formula; symmetry; functional; mean atomic volume [Å^3/atom]; measured
InAlCl4; Pnna; HSE06; 32.6; InAlCl4 (Pnma): volume 29.78 Å³/atom (298 K, diffraction)
Sn2IrO6; #65; r2SCAN; 11.6; -